Q: What does HSE06@PBE give for a (11-20)-oriented surface of trigonal GaAlBAs3 in P3m1 (d_slab = 7.7 Å)?
A: The conduction band minimum below the vacuum level is 3.99 eV.

Task: estimate the PW91 result for a (11-20)-oriented surface of trigonal CSi3 in P3m1 (d_slab = 6.8 Å).
Answer: conduction band minimum below the vacuum level 4.59 eV

Q: What does DFT (PBEsol) give for a (001)-oriented surface of Si (slab thickness 21.7 Å, H-passivated)?
A: The conduction band minimum below the vacuum level is 4.08 eV.

In the lab, InSe (layered, R3m) shows an electron affinity of 4.45 eV (few layers).
Task: estimate the rev-vdW-DF2 result for a sheet of monoclinic InSe in C2/m (3 layers).
Answer: conduction band minimum below the vacuum level 4.37 eV

Experimentally, GeSe (Pnma) has an electron affinity of 4.27 eV (ionisation energy less the band gap).
Q: What does HSE06@PBE give for a free-standing 2D crystal of α-GeSe in Pnma (4-layer stack)?
A: The conduction band minimum below the vacuum level is 3.51 eV.

Q: What does DFT (PBEsol) give for a (010)-oriented surface of monoclinic Al6AsP2Sb3 in Cm (d_slab = 12.4 Å)?
A: The conduction band minimum below the vacuum level is 4.38 eV.

Q: What does DFT (PBE) give for a (11-20)-oriented surface of trigonal Ga2AlAs2Sb in P3m1 (d_slab = 10.4 Å)?
A: The conduction band minimum below the vacuum level is 4.12 eV.

Measurements on SiO2 (amorphous) find an electron affinity of 0.9 eV (298 K).
Q: What does HSE06@PBE give for the (100) surface of stishovite (SiO2) in P42/mnm (10.5 Å film)?
A: The conduction band minimum below the vacuum level is 3.31 eV.

Q: What does DFT-LDA give for a free-standing 2D crystal of 1T-HfSe2 in P-3m1 (3-layer stack)?
A: The conduction band minimum below the vacuum level is 5.36 eV.

Task: estimate the vdW-DF-cx result for a free-standing 2D crystal of monoclinic W2MoS6 in Cm (thickness 1 layer).
Answer: conduction band minimum below the vacuum level 4.11 eV

Task: estimate the DFT (PBEsol) result for a (100)-oriented surface of tetragonal K2PtH4 in I4/mmm (d_slab = 5.7 Å).
Answer: conduction band minimum below the vacuum level 1.80 eV

Task: estimate the DFT (PBEsol) result for a free-standing 2D crystal of GaN.
Answer: conduction band minimum below the vacuum level 3.06 eV

As measured, Sb2Se3 (Pnma) has an electron affinity of 4.15 eV.
Task: estimate the r²SCAN+D4 result for a free-standing 2D crystal of orthorhombic Sb2Se3 in Pnma (2-layer stack).
Answer: conduction band minimum below the vacuum level 4.20 eV

Q: What does DFT (PBE) give for the (110) surface of Ga2Al2PN3 in Fmm2 (11.9 Å film)?
A: The conduction band minimum below the vacuum level is 3.58 eV.

Q: What does optB88-vdW give for a free-standing 2D crystal of 1T-PtSe2 in P-3m1 (thickness 1 layer)?
A: The conduction band minimum below the vacuum level is 4.52 eV.

Q: What does HSE06@PBE give for a sheet of InGaS2 in P3m1 (1 layer) (remark: doubtful)?
A: The conduction band minimum below the vacuum level is 3.89 eV.

Q: What does HSE06@PBE give for a (110)-oriented surface of tetragonal CaC2 (d_slab = 8.1 Å)?
A: The conduction band minimum below the vacuum level is 2.90 eV.

Task: estimate the PBE+D3(BJ) result for a (100)-oriented surface of tetragonal Cu2GaBS4 in I-4 (d_slab = 5.1 Å).
Answer: conduction band minimum below the vacuum level 4.68 eV

Experimentally, InN (P63mc) has an electron affinity of 5.8 eV (approximate value).
Task: estimate the DFT (PBEsol) result for the (11-20) surface of wurtzite InN in P63mc (7.1 Å film).
Answer: conduction band minimum below the vacuum level 4.92 eV

In experiments on Si3N4 (amorphous), the electron affinity is 2.1 eV.
Task: estimate the DFT (PBE) result for a (0001)-oriented surface of beta-Si3N4 (d_slab = 5.9 Å).
Answer: conduction band minimum below the vacuum level 3.88 eV

Task: estimate the r2SCAN meta-GGA result for the (001) surface of CuZn2As2O8 in P-1 (12.6 Å film).
Answer: conduction band minimum below the vacuum level 6.07 eV

Q: What does DFT (PBE) give for a (001)-oriented surface of alpha-cristobalite-like CO2 (d_slab = 12.7 Å)?
A: The conduction band minimum below the vacuum level is 3.54 eV.

Task: estimate the PBE0@PBE result for a free-standing 2D crystal of PtPdSe2TeS (remark: doubtful).
Answer: conduction band minimum below the vacuum level 3.57 eV

Q: What does r²SCAN+D4 give for the (11-20) surface of HgZnTe2 in R3m (6.7 Å film)?
A: The conduction band minimum below the vacuum level is 3.90 eV.

Q: What does DFT (PBEsol) give for a (100)-oriented surface of tetragonal LiBeAs in P4/nmm (d_slab = 7.5 Å)?
A: The conduction band minimum below the vacuum level is 2.85 eV.

Q: What does DFT-LDA give for a (11-20)-oriented surface of trigonal Zn2SSe in P3m1 (d_slab = 5.8 Å)?
A: The conduction band minimum below the vacuum level is 3.56 eV.

Task: estimate the PBE+rVV10L result for the (001) surface of rock-salt TlBr in Fm-3m (6.8 Å film).
Answer: conduction band minimum below the vacuum level 2.53 eV

Task: estimate the rev-vdW-DF2 result for a free-standing 2D crystal of PbSe.
Answer: conduction band minimum below the vacuum level 3.27 eV

Measurements on GaSb (cubic, F-43m) find an electron affinity of 4.06 eV (300 K).
Q: What does DFT (PBE) give for a (11-20)-oriented surface of wurtzite GaSb in P6_3mc (d_slab = 12.9 Å)?
A: The conduction band minimum below the vacuum level is 3.67 eV.

Q: What does DFT (PBEsol) give for a (010)-oriented surface of monoclinic In3AlP2As2 in Cm (d_slab = 4.1 Å)?
A: The conduction band minimum below the vacuum level is 3.70 eV.

Task: estimate the DFT (PBEsol) result for a (010)-oriented surface of monoclinic CdBiS2Br in C2/m (d_slab = 4.0 Å).
Answer: conduction band minimum below the vacuum level 3.99 eV

As measured, Cu2O (cuprite, Pn-3m) has an electron affinity of 3.1 eV (300 K, approximate).
Task: estimate the DFT-LDA result for a (111)-oriented surface of cuprite (Cu2O) (d_slab = 7.2 Å).
Answer: conduction band minimum below the vacuum level 4.47 eV